According to DFT-LDA, Cs2SrOsO6 (Fm-3m) (remark: doubtful) has a direction-averaged optical dielectric constant of 4.588 and a polarization-averaged long-wavelength refractive index of 2.142.
According to PBEsol+D3(BJ), NaAg4Br5 (I4/mmm) has a V/N of 22.5 Å³/atom.
According to DFT-LDA, TiSnTaS6 (P3m1) (remark: doubtful: it includes the strain energy of another functional's geometry) has a ΔEf of -0.99 eV per atom.
According to GGA-PBEsol, Ca2AgGaTe4 (I-42m) has a directionally averaged hole effective mass (harmonic mean) of 1.589 m0.
At the r²SCAN+D3(BJ) level, CdCu6In (P-6m2) (remark: doubtful) shows a DOS near EF (about ±0.2 eV) of 0.294 states/eV per atom.
According to r²SCAN+rVV10, CaMgTl2I6 (Pm) has a ΔEf of -1.42 eV per atom.
According to MACE-MPA-0 (machine-learned potential), LuSbTe (I4/mmm) has a second-order elastic constant C44 of 24.33 GPa, a ν_VRH of 0.277, a longitudinal acoustic velocity (polycrystalline average) of 3.518 km s⁻¹, a transverse wave speed cT in a polycrystalline solid of 1.952 km s⁻¹ and a Debye temperature (elastic) of 214.2 K.
At the DFT-LDA level, In2AlP2Sb (P-3m1) shows a DOS near EF (about ±0.2 eV) of 0.393 states/eV per atom.
At the r²SCAN level, BaSrCu2Ga2 (P-3m1) shows a V/N of 25.3 Å³/atom.
According to HISS+SOC, LaSnN (P4/nmm) has a lowest optical-branch frequency at the BZ center (negative for an imaginary mode) of 17.53 cm⁻¹.
According to rVV10, 3R-TaS2 (R3m) (-2% biaxial strain in the (0001) plane) (remark: without LO-TO splitting) has a highest optical phonon frequency at Γ of 389 cm⁻¹. Experimentally, unstrained TaS2 (2H, P63/mmc) has a highest zone-centre phonon of 400 cm⁻¹ (Raman spectroscopy).
At the GGA-PBEsol level, ScCuS2 (P3m1) (remark: without LO-TO splitting) shows a highest optical phonon frequency at Γ of 372 cm⁻¹.
According to WC, TiAuGa (F-43m) has an average electron effective mass of 0.70 m0.
At the GGA-PBEsol level, Cd2BaP2 (I4/mmm) (remark: without LO-TO splitting) shows a highest optical phonon frequency at Γ of 253 cm⁻¹. Experimentally, Cd2BaP2 (P-3m1) has a highest zone-centre phonon of 262 cm⁻¹ (powder, Raman).
According to mBEEF, BaRaTe6 (P-4) has an average electron effective mass of 0.60 m0.
At the HSE level, KCuO (I4/mmm) (+3% biaxial strain in the (001) plane, other dimensions held) (remark: without LO-TO splitting) shows a highest optical phonon frequency at Γ of 575 cm⁻¹.
At the r²SCAN level, ZnHgTi2O6 (R3) (remark: doubtful) shows an average electron effective mass of 1.75 m0.
According to HSEsol, Tl3TeBr (C2/m) has a calculated lowest direct band-gap energy E_dir of 1.187 eV.
According to PET-OMAD-S (machine-learned potential), ZrNi2Si2 (I4/mmm) (-0.75% uniaxial strain along [001]) has a V/N of 13.4 Å³/atom. When unstrained ZrNi2Si2 (I4/mmm) is measured, the volume is 13.61 Å³/atom (diffraction).
At the r²SCAN level, PdAuNiIn (Pmmm) shows an electron-phonon coupling parameter of 0.126 and a mean free path of electrons at room temperature of 21.77 nm.
According to GGA-PBEsol, Ti3MoIn2 (P4/mmm) has a ΔEf of -0.25 eV per atom.
According to DD-RSH-CAM, PbZn3Se2Te2 (Amm2) has a calculated lowest direct band-gap energy E_dir of 2.277 eV.
According to DFT-LDA, W3Te4 (P6_3/m) (+3% uniaxial strain along [1-100]) has a DOS near EF (about ±0.4 eV) of 0.568 states/eV per atom, a strain energy of 5.681 meV/atom and an axial stress under uniaxial loading (tensile positive) of 2.478 GPa.
At the r²SCAN level, YHf2Rh3 (P4/mmm) (remark: without LO-TO splitting) shows a highest optical phonon frequency at Γ of 175 cm⁻¹.
At the PET-MAD-S 1.6 (machine-learned potential) level, RaSrSTe (R3m) shows a lowest optical-branch frequency at the BZ center (negative for an imaginary mode) of 59.25 cm⁻¹.
According to GGA-PBEsol, chalcopyrite AgAlS2 has a highest zone-center phonon frequency of the computed cell of 435.3 cm⁻¹.
According to HSE, BaAl2ZrO6 (P-3m1) (on the lattice of PbAl2ZrO6) has a calculated band gap of 3.51 eV.
At the DD-RSH-CAM level, NaCdPO4 (I-4) (-3% biaxial strain in the (100) plane) shows a calculated band gap of 7.82 eV.
According to HISS, Zn6In2N (Fm-3m) has a V/N of 15.9 Å³/atom.
According to GGA-PBEsol, BaSe3 (P4/mbm) (remark: doubtful) has a direction-averaged optical dielectric constant of 14.34 and a polarization-averaged long-wavelength refractive index of 3.786.
According to PET-OMat-S (machine-learned potential), ordered ZnGaSnSb2.5As0.5 (C2) has an isotropic shear modulus μ (Hill approximation) of 21.70 GPa, a Young's modulus E in the Hill approximation of 55.52 GPa, a ν_VRH of 0.279, a longitudinal acoustic velocity (polycrystalline average) of 3.644 km s⁻¹, a transverse wave speed cT in a polycrystalline solid of 2.018 km s⁻¹ and a Debye temperature (elastic) of 213.2 K.
According to vdW-DF-cx, LaSc2In2Ga (I4/mmm) has a DOS near EF (about ±0.4 eV) of 0.719 states/eV per atom.